Task: estimate the HSE03 result for θ-tantalum nitride in P-6m2, #187 (-1.2% equibiaxial strain in (10-10)).
Answer: DOS within ~0.2 eV of EF 0.023 states/eV per atom, energy difference ΔE with respect to the unstrained lattice 8.524 meV/atom and avg. in-plane stress (+ = tension) -10.84 GPa

Experiment gives unstrained Li3GaN2 (Li3AlN2 type, Ia-3) an optical gap of 4.15 eV (298 K, optical absorbance and photoacoustic).
Task: estimate the r²SCAN result for lithium gallium nitride in Ia-3, #206 (-2% equibiaxial strain in (110)).
Answer: theoretical bandgap energy 3.11 eV

Task: estimate the BEEF-vdW result for U2Fe3Sn in P63/mmc, #194 (remark: doubtful).
Answer: theoretical bandgap energy 0.00 eV

Q: What does r2SCANh give for ordered Sc2Se1.5Te1.5 in R-3m, #166?
A: The theoretical lowest direct bandgap is 1.867 eV.

Q: What does BEEF-vdW give for ZnSnSb2 in I-42d?
A: The atomic volume is 33.5 Å3/atom.

Q: What does PBEsol+SOC give for NdPd2Sn2 in I4/mmm?
A: The magnetization M is 0.71 μB per atom.

Task: estimate the r²SCAN result for CrFeIr2 in Pmmm, #47 (+1% equibiaxial strain in (001)) (remark: doubtful).
Answer: atomic volume 13.8 Å3/atom

Task: estimate the r²SCAN result for ScNbZn4 in F-43m, #216.
Answer: crystallographic density Dx 7.056 g cm⁻³, mean nearest-neighbour (NN) spacing 2.691 Å, unit-cell edge length a 7.218 Å and mean Sc-site bond distance (CN = 16) 3.026 Å

Q: What does rev-vdW-DF2 give for Bi4Te3 in R-3m, #166?
A: The atomic volume is 35.0 Å3/atom.

Task: estimate the PBEsol result for Cu4ScInAl2S4Se4 in C2, #5 (+1% equibiaxial strain in (100)).
Answer: atomic volume 21.0 Å3/atom

Experimentally, NiTa2O6 (P42/mnm) has an ordered moment of 1.6 μB (for Ni, 1.5 K, neutron powder diffraction).
Q: What does PBEsol give for nickel tantalate in P-421m, #113?
A: The maximum local spin moment is 1.539 μ_B, the median optical excitation energy is 5.564 eV and the energy difference ΔE with respect to the P42/mnm ordered configuration is 9.717 meV/atom.

Task: estimate the r²SCAN result for Ag2UF6 in P-62m, #189 (remark: doubtful).
Answer: bulk modulus B 78 GPa

Task: estimate the PBEsol result for Ge2SnSSe2 in Imm2, #44 (remark: doubtful: it relaxed to a cell whose proportions differ from the given one's by over 8%).
Answer: formation energy -0.30 eV per atom

Q: What does r2SCAN+rVV10 give for C5H9Cl4Hg2NO2 in P1, #1?
A: The conduction-band effective mass is 1.06 m₀.

Q: What does r²SCAN give for Sc2N3 in P-3m1, #164 (cell parameters taken from U2N3)?
A: The min. optical phonon freq. at Γ (imag. as negative) is -205.9 cm^-1.

Task: estimate the PBEsol result for HfPdRuGa in F-43m, #216.
Answer: min. optical phonon freq. at Γ (imag. as negative) 151.6 cm^-1

Task: estimate the HSE06 result for Cd2CrAl3O8 in R-3m, #166.
Answer: unit-cell edge length a 5.914 Å, cell length c 14.86 Å, crystallographic density Dx 5.376 g cm⁻³, mean nearest-neighbour (NN) spacing 1.965 Å, shortest Cr nearest-neighbour distance 2.012 Å and maximum distance from Cr to its first-shell neighbors 2.012 Å

Q: What does rVV10 give for γ-glycine (C2H5NO2) (at 4 GPa) (remark: doubtful)?
A: The hole conductivity effective mass (directional harmonic mean) is 5.769 m₀.

Q: What does r²SCAN give for Ge2SiC2 in Ima2, #46?
A: The atomic volume is 13.3 Å3/atom.

Experiment gives unstrained CaMoO4 (I41/a) a band gap of 4.76 eV (single crystal, optical absorption edge).
Q: What does HSE06 give for scheelite-type calcium molybdate (shear strain of +4.5% between the [110] and [001] directions)?
A: The theoretical bandgap energy is 5.04 eV.

Q: What does GLLB-SC give for K2CdSnI6 in R3 (+2% biaxial strain in the (0001) plane, other dimensions held)?
A: The conduction-band effective mass is 0.39 m₀.

Task: estimate the TM result for FePd6Ni in P4/mmm, #123.
Answer: DOS within ~0.2 eV of EF 1.131 states/eV per atom, spin polarization P close to the Fermi level -49.17 % and maximum local spin moment 3.267 μ_B

Task: estimate the TASK result for Sc2ZrPd in P4/mmm, #123 (+1% equibiaxial strain in (001)).
Answer: average vF 3.345 10⁵ m/s

Q: What does HSE06+D3(BJ) give for C3Br3N3 in C2/c, #15?
A: The atomic volume is 19.0 Å3/atom.